DFT results

Task: estimate the revPBE0 result for Ne (Im$\bar{3}$m, no. 229) ((001) biaxial strain, ε = +1%).
Answer: computed lowest direct bandgap 15.78 eV
Experimentally, unstrained Ne (Fm-3m) has a band gap of 21.69 eV (experimental value quoted from Haensel et al.).

Q: What does TPSS give for B4 Nb1 Ti2 (Immm, no. 71)?
A: The electronic density of states near the Fermi level (within about 0.2 eV) is 0.305 states/eV per atom.

Q: What does HSE06 give for VPO5 (P4/nmm) (started as P4/nmm) (remark: doubtful: it relaxed to a cell whose proportions differ from the given one's by over 8%)?
A: The volume per atom is 12.6 Å^3/atom.
As measured, VPO5 (Pnma) has a volume of 11.87 Å³/atom (diffraction).

Q: What does r2SCAN give for Lu2SSe2 (Immm)?
A: The calculated density is 6.893 g/cm³, the average nearest-neighbor distance ⟨d$_{NN}$⟩ is 2.736 Å, the a-axis lattice constant is 3.889 Å, the cell length b is 5.567 Å, the lattice parameter c is 12.02 Å and the average distance from the Lu site to its 6 nearest neighbors is 2.761 Å.

Task: estimate the MACE-MPA-0 (machine-learned potential) result for Au3 Cu7 (C2/m, no. 12).
Answer: volume per atom 13.9 Å^3/atom

Q: What does SevenNet-0+D3(BJ) (machine-learned potential) give for SnP2O6F2 (P-3)?
A: The Voigt–Reuss–Hill shear modulus is 17.92 GPa, the isotropic Young's modulus in the Voigt–Reuss–Hill (VRH) scheme is 41.27 GPa, the elastic tensor component C$_{11}$ is 75.16 GPa, the elastic tensor component C$_{12}$ is -0.30 GPa, the elastic tensor component C$_{13}$ is 9.54 GPa and the elastic tensor component C$_{33}$ is 18.89 GPa.

Q: What does HSE06 give for Pt4Si (P4/nmm)?
A: The electronic density of states near the Fermi level (within about 0.2 eV) is 0.310 states/eV per atom.

Q: What does HSE06 give for Br4 Nb1 O1 Tl1 (C2, no. 5) (ε$_{biax}$ = +1.6% in the (010) plane, all other strains zero)?
A: The computed E$_{gap}$ is 1.90 eV.

Task: estimate the AM05 result for Bi2 Pd2 Sb1 Sn1 (Cm, no. 8) (remark: doubtful: it includes the strain energy of another functional's geometry).
Answer: formation energy per atom -0.30 eV per atom

Task: estimate the MACE-MPA-0 (machine-learned potential) result for Li2HgSiS3Se (Cm) (remark: without LO-TO splitting).
Answer: top zone-centre optical mode 485 cm-1

Q: What does PBEsol give for MgZn2-type PuOs$_{2}$ (sheared by +1.5% between the [1$\bar{1}$00] and [11$\bar{2}$0] axes)?
A: The electronic density of states near the Fermi level (within about 0.4 eV) is 2.174 states/eV per atom, the spin polarisation in the vicinity of the Fermi level is 57.24 %, the largest atomic spin magnetic moment is 4.513 μB, the elastic strain energy is 0.548 meV atom⁻¹ and the shearing stress is 0.647 GPa.

Task: estimate the PET-MAD-S 1.6+D3(BJ) (machine-learned potential) result for C$_{8}$H$_{6}$Br$_{2}$N$_{2}$ (Pca2$_{1}$, no. 29).
Answer: K$_{0}$ 9 GPa

Q: What does rev-vdW-DF2 give for HfSTe (R-3m) (at 8 GPa)?
A: The volume per atom is 22.4 Å^3/atom.

Task: estimate the optB86b-vdW result for Ir1 Li2 Mg1 (P4/mmm, no. 123).
Answer: formation energy per atom -0.07 eV per atom

Q: What does PET-OMAD-S (machine-learned potential) give for Al2 As5 In2 Sc1 (R3m, no. 160) (remark: without LO-TO splitting)?
A: The top zone-centre optical mode is 356 cm-1.

Q: What does TM give for Fe1 Ni1 Pd1 V1 (P2/m, no. 10) (with the lattice vectors of MnFePdNi) (remark: doubtful)?
A: The electronic density of states near the Fermi level (within about 0.2 eV) is 0.936 states/eV per atom, the average band velocity magnitude at E$_{F}$ is 2.770 10⁵ m/s, the spin polarisation in the vicinity of the Fermi level is -11.19 % and the largest atomic spin magnetic moment is 2.698 μB.